First-principles data

Compound; Space group; Method; Volume per atom [Å^3/atom]; measured
hexagonal Si₃Ti₅; P6₃/mcm, No. 193; r2SCAN; 15.3; volume = 15.57 Å³/atom (diffraction)